Computed values

Q: What does HSE06 give for orthorhombic CdHg$_2$Se$_2$Te in Cmc2$_1$?
A: The calculated band gap is 0.5 eV.

Task: estimate the PBEsol result for a (001) film of Pt2NiCu3 (about 11 Å thick (on the ordered crystal's own axes), with Fe for the outermost Cu).
Answer: calculated band gap 0.0 eV

Q: What does r²SCAN give for a thin film exposing the (10$\bar{1}$1) face of Cr$_2$Pd$_2$C (thickness ≈ 7 Å, indices referred to the ordered cell, Fe substituted for the outermost Cr)?
A: The calculated band gap is 0.0 eV.

Q: What does HSE06 give for the (10-10) surface of CsNiI3 in P63/mmc (6.8 Å film) (remark: not the ground state)?
A: The calculated band gap is 2.6 eV.
Experimentally, bulk CsNiI3 (P63/mmc) has an optical gap of 1.47 eV (powder, diffuse reflectance).